Calculated properties

| Formula | Space group | Case | Method | Result | experiment |
|---|---|---|---|---|---|
| orthorhombic PbGe7 | No. 25 | - | GGA-PBE | lowest q = 0 optical phonon frequency ν_opt (minus sign if imaginary) 40.55 cm⁻¹ | - |
| fluorite-type CoSi2 | Fm-3m | +2.4% uniaxial strain along [111] | r²SCAN | volume per atom 12.8 Å^3/atom | unstrained CoSi2 (Fm-3m): volume = 12.87 Å³/atom (diffraction) |
| tetragonal PdRuGe | No. 129 | - | GGA-PBEsol | volume per atom 15.0 Å^3/atom | - |
| rhombohedral ScBN2 | No. 146 | - | GGA-PBE | theoretical bandgap 0.64 eV | - |